DFT results

With r2SCAN+U, we obtain for Tl3VO5 (P4/nmm) a calculated density of 7.81 g/cc and a decomposition energy (negative if stable) of 121 meV atom⁻¹.
With rev-vdW-DF2, we obtain for NdClF2 (R-3m) (remark: 4f moments left out) a net spin moment of 0.00 μB/atom.
Calculations on Nb2SnB (P63/mmc) with GGA-PBEsol yield a G of 87 GPa and a Young's modulus E of 223 GPa.
Calculations on Ni3Fe3Mn2 (P4/mmm) with r²SCAN yield a G of 55 GPa and a Young's modulus E of 149 GPa.
Calculations on Sc4BC4 (I4/mmm) with r²SCAN yield a formation energy per atom of -0.60 eV per atom.
Calculations on the (102) surface of Cu3AlS4 (I-42m) with r²SCAN yield an electron work function of 5.87 eV.
With a fit to the RPA's screening (on r2SCAN's bands), we obtain for ZnBe2Li3As3 (P3m1) an inverse screening length of 1.22 Å⁻¹.
With r2SCAN+rVV10, we obtain for Hf4S7Cl (P3m1) a G of 26 GPa and a Young's modulus E of 63 GPa.
Calculations on MoTe2 (P-3m1) with vdW-DF3-opt2 yield a cell volume per atom of 25.1 Å^3/atom. Measurements on MoTe2 (P63/mmc) find a volume of 24.96 Å³/atom (diffraction).
With r²SCAN, we obtain for MgY2La (R-3m) a net spin moment of 0.00 μB/atom.
Calculations on Mo3Tc4RuAl2 (P4/mmm) with GGA-PBEsol yield a calculated density of 9.70 g/cc, a decomposition energy (negative if stable) of 43 meV atom⁻¹ and a N(E_F) of 0.65 per eV per atom.
With HSE06, we obtain for stannite SnZnCu2Se4 a cell volume per atom of 23.4 Å^3/atom. When it is measured, the volume is 22.93 Å³/atom (diffraction).